DFT results

crystal & space group & system & method & computed bandgap energy [eV] & observed \\
\hline
cadmium(II) sulfide & P63mc & constrained to the CdSe lattice & AM05 & 0.92 & unstrained CdS (P63mc): band gap = 2.4 eV (295 K) \\
zinc tin trioxide & P2/c & under biaxial strain of -1% in the (001) plane & DFT (PBEsol) & 0.00 & unstrained ZnSnO3 (R-3): optical gap = 3.7 eV (at an unstated temperature, by optical absorption) \\